Simulation summary

When Fe6InRh5O18 [P3] is calculated with r2SCAN+U, the formation energy per atom is -1.40 eV/atom.
When Fe9Mn3O16 [P21/m, no. 11] is calculated with r2SCAN+U, the formation energy per atom is -1.78 eV/atom.
When Ag5H2F12 [C2/m, no. 12] is calculated with HSE, the calculated smallest direct band-gap energy E_g,dir is 2.93 eV.
When MoBaO3 [P63/mmc, no. 194] is calculated with r²SCAN, the formation energy per atom is -2.62 eV/atom. When MoBaO3 (Pm-3m) is measured, the formation enthalpy is -289 kcal/mol (298 K).
When MnCdSe2 [Pna21, no. 33] is calculated with HSE, the HSE06 mean altermagnetic band splitting is 0.013 eV.
When RuAuLaO4 [Pbcm, no. 57] is calculated with r²SCAN, the net magnetic moment μ is 0.00 μB per atom.
We ran r²SCAN on IrCo [P-6m2, no. 187] and found that its formation energy per atom is 0.01 eV/atom.
When BeCN2 [Pc, no. 7] is calculated with r²SCAN, the net magnetic moment μ is 0.00 μB per atom.
We ran r²SCAN on Cr2NbC2 [R-3m, no. 166] and found that its formation energy per atom is -0.22 eV/atom.
When SiTeSe [P21/c, no. 14] is calculated with r2SCAN+rVV10, the calculated smallest direct band-gap energy E_g,dir is 1.56 eV.
We ran r2SCAN+U on GaCoGeO5 [P2/m, no. 10] and found that its net magnetic moment μ is 0.00 μB per atom.
When ScMnMgO4 [R3m, no. 160] is calculated with r2SCAN+U, the formation energy per atom is -2.98 eV/atom.
When Be2ZnS3 [I4/mmm, no. 139] is calculated with r2SCAN+rVV10, the formation energy per atom is -0.89 eV/atom.
When GaCo4Mn2 [P63/mmc, no. 194] is calculated with r²SCAN, the calculated E_gap is 0.00 eV.
When OsSe6 [C2/c, no. 15] is calculated with r2SCAN+rVV10, the volume is 24.2 Å^3/atom.
We ran HSE on Zr2GeN4 [Pmma] and found that its volume is 12.3 Å^3/atom.
When Y2SbO5 [P-1] is calculated with r2SCAN+rVV10, the volume is 13.6 Å^3/atom.
We ran r2SCAN+U on VB2O4 [Cc, no. 9] and found that its highest magnetic moment on any atom is 2.20 Bohr magnetons, its saturation magnetic polarisation J_s is 0.00 T and its energy of the lowest non-ferromagnetic order relative to the ferromagnetic state is -19 meV per magnetic atom.
We ran HSEsol on BaAgAs [P63/mmc] and found that its volume is 26.8 Å^3/atom. As measured, it has a volume of 27.32 Å³/atom (diffraction).
When CrMoO3 [R3c] is calculated with r²SCAN, the highest magnetic moment on any atom is 2.20 Bohr magnetons, the saturation magnetic polarisation J_s is 0.00 T and the energy of the lowest non-ferromagnetic order relative to the ferromagnetic state is -177 meV per magnetic atom.
When In3Al5As8 [P-4] is calculated with HSE, the formation energy per atom is -0.51 eV/atom.
When GaCo2B [Amm2, no. 38] is calculated with r²SCAN, the density ρ is 8.31 g cm⁻³, the E_hull (compound itself excluded from the hull) is 111 meV/atom, the E_coh per atom is 4.75 eV/atom and the density of states at the Fermi energy is 0.43 per eV per atom.
When SnGe2Sb [P63/mmc, no. 194] is calculated with r2SCAN+rVV10, the density ρ is 6.78 g cm⁻³, the E_hull (compound itself excluded from the hull) is 242 meV/atom, the E_coh per atom is 3.36 eV/atom and the density of states at the Fermi energy is 0.39 per eV per atom.
We ran r2SCAN+rVV10 on MgZnGe2As3P [P1] and found that its volume is 22.7 Å^3/atom.
We ran r²SCAN on molybdenum monoboride [Fm-3m, no. 225] and found that its density ρ is 8.06 g cm⁻³, its E_hull (compound itself excluded from the hull) is 279 meV/atom, its E_coh per atom is 6.16 eV/atom and its density of states at the Fermi energy is 0.46 per eV per atom. Experiment gives MoB (phase not stated) a density of 8.65 g/cm³ (293 K).
When HfWN3 [Pnma] is calculated with GGA-PBEsol, the net magnetic moment μ is 0.00 μB per atom.
When W3In [P4/nmm] is calculated with r²SCAN, the net magnetic moment μ is 0.00 μB per atom.
When TiCoNi2Sb4 [P1] is calculated with a learned potential, on a structure that the potential relaxed and DFT didn't, the V_MLIP (MLIP-relaxed geometry, not DFT-relaxed) is 18.58 Å^3/atom, the energy of formation ΔE_f from a machine-learned interatomic potential at the geometry optimized with that potential rather than DFT is -0.125 eV/atom and the energy relative to competing phases from a machine-learning potential, on a geometry optimized with the potential but not with DFT is 312 meV/atom.
We ran r²SCAN on ZnAl2SiO6 [Imma] and found that its formation energy per atom is -2.89 eV/atom.
We ran HSE on NaBaMnTaO6 [F-43m] and found that its highest magnetic moment on any atom is 2.57 Bohr magnetons, its saturation magnetic polarisation J_s is 0.00 T and its energy of the lowest non-ferromagnetic order relative to the ferromagnetic state is -19 meV per magnetic atom.
When the (210) surface of Ti4MnBi2 [I4/mcm] is calculated with r²SCAN, the surface formation energy is 1.25 J/m².
We ran r²SCAN on InCo2La2 [Cmmm, no. 65] and found that its elastic shear modulus is 28 GPa and its elastic modulus is 72 GPa.